First-principles data

compound & space group & case & method & volume per atom [A^3/atom] & measured \\
\hline
ZrV2C & P63/mmc & - & HSE12s+SOC & 13 & - \\
half-Heusler SnPtSc & - & - & WC & 21 & SnPtSc (P-62c): volume 19.13 Å³/atom (diffraction) \\
ZnO & F-43m & - & rigid-ion Morse (force field) & 12 & ZnO (P63mc): volume 11.90 Å³/atom (298 K, diffraction) \\
Al₂PtHf₆ & P6̄2m, No. 189 & - & DFT-PBEsol & 20 & - \\
BeMgSe2 & I-42d & - & DFT-PBEsol & 21 & - \\
Mn₂V & I4/mmm, No. 139 & - & DFT-PBEsol & 11 & - \\
HgCu₂GeS₂Te₂ & Fmm2, No. 42 & - & r2SCAN-L & 24 & - \\
Co₄La₂SiGe₃ & Amm2, No. 38 & - & SevenNet-l3i5 (machine-learned potential) & 17 & - \\
MgF₂ & Pa3̄, No. 205 & at 2 GPa & DFT-PBEsol & 10 & MgF2 (P42/mnm) at ambient pressure: volume 10.73 Å³/atom (diffraction) \\
HfS₃ & P2₁/m, No. 11 & - & rev-vdW-DF2 & 20 & - \\
In₂SrSe₄ & I422, No. 97 & - & BEEF-vdW & 31 & - \\
AgNiO₂ & P2/m, No. 10 & - & DFT-r2SCAN & 11 & AgNiO2 (R-3m): volume 11.45 Å³/atom (diffraction) \\
LiScIrP & F-43m & - & DFT-r2SCAN & 14 & - \\
AuTi₂Hf & P4/mmm, No. 123 & - & PET-OMat-S (machine-learned potential) & 18 & - \\
PtZnIn2 & P63/mmc & - & r2SCAN+SOC & 19 & - \\
Rb₂KCsTe₂ & P3̄m1, No. 164 & - & r2SCAN-L & 42 & - \\
HgMg₃Te₄ & P4̄3m, No. 215 & - & DFT (LDA) & 32 & - \\
GeCdSn2SbAs3 & Cm & - & DFT-PBEsol & 29 & - \\
GaCuNb₄ & I422, No. 97 & - & DFT-r2SCAN & 17 & - \\
NbTa₂Si₃C₆ & P3m1, No. 156 & - & HSE12s & 12 & - \\
Al₂Ru₂Ge & P3̄m1, No. 164 & - & DFT-PBEsol & 15 & - \\
Fe₂MnSi & Fm3̄m, No. 225 & - & PET-OMat-S (machine-learned potential) & 11 & volume 10.92 Å³/atom (diffraction) \\
Ta₃As & Pm3̄n, No. 223 & - & DFT-HSE06 & 17 & Ta3As (C2/c): volume 17.00 Å³/atom (diffraction) \\
AgCa₂SrN & P4/mmm, No. 123 & - & DFT-PBEsol & 24 & - \\